First-principles data

SnSi5C6 [P3m1, no. 156], (0001) biaxial strain, ε = -1.2% / PBE+D3 / hole effective mass (harmonic mean over directions): 0.613 m_e
ordered SnS1.25Se0.75 [R3m, no. 160], (0001) plane strained biaxially by +1.6%, remaining dimensions unchanged / DFT-PBE (remark: doubtful) / hole effective mass (harmonic mean over directions): 0.892 m_e
AlY2N3 [P-3m1, no. 164], at a pressure of 8 GPa / DFT (LDA) (remark: doubtful: the gap is so narrow that the bands may be inverted) / hole effective mass (harmonic mean over directions): 0.408 m_e
MoWO6 [P4mm] / LAK (remark: doubtful) / hole effective mass (harmonic mean over directions): 1.610 m_e
Zr2PbBaO6 [P4/mmm, no. 123] / DFT-PBEsol (remark: doubtful) / hole effective mass (harmonic mean over directions): 1.517 m_e
TiBr4 (titanium tetrabromide) [C2/c, no. 15], (001) plane strained biaxially by +2.4%, remaining dimensions unchanged / r²SCAN+D3(BJ) (remark: doubtful) / hole effective mass (harmonic mean over directions): 1.126 m_e
AlB7N8 [Fmm2, no. 42], at a pressure of 1 GPa / GFN1-xTB (tight binding) (remark: doubtful) / hole effective mass (harmonic mean over directions): 1.024 m_e
LiAuTe [Fddd] / PBE+D3(BJ) / hole effective mass (harmonic mean over directions): 0.511 m_e
ordered Cd0.5Mg0.5S0.5Se0.5 [P3m1, no. 156] / DFT-PBE / hole effective mass (harmonic mean over directions): 0.431 m_e
WS2 [P63/mmc], -0.75% uniaxial strain along [1-100] / GLLB-SC / hole effective mass (harmonic mean over directions): 0.658 m_e; vs lab value: WS2 (single-layer 2H, P63/mmc): hole mass = 0.45 m_e (monolayer, doped, 85 K, ARPES)
ordered ZnS0.75Te0.25 [Cm, no. 8], (001) biaxial strain, ε = -3% / DFT-PBEsol (remark: doubtful) / hole effective mass (harmonic mean over directions): 0.320 m_e
GaYO3 [R32, no. 155] / DFT (LDA) (remark: doubtful) / hole effective mass (harmonic mean over directions): 1.966 m_e
PbZrSr2O6 [P4/mmm, no. 123] / revPBE (remark: doubtful) / hole effective mass (harmonic mean over directions): 0.697 m_e
Al2ScBN4 [Cm, no. 8], constrained to the GaAl2BN4 lattice / r²SCAN+rVV10 (remark: doubtful) / hole effective mass (harmonic mean over directions): 0.924 m_e
CaPb2I6 [P3m1, no. 156] / DFT (LDA) / hole effective mass (harmonic mean over directions): 0.849 m_e
HgK4P2 [R-3m, no. 166] / DFT (LDA) / hole effective mass (harmonic mean over directions): 2.150 m_e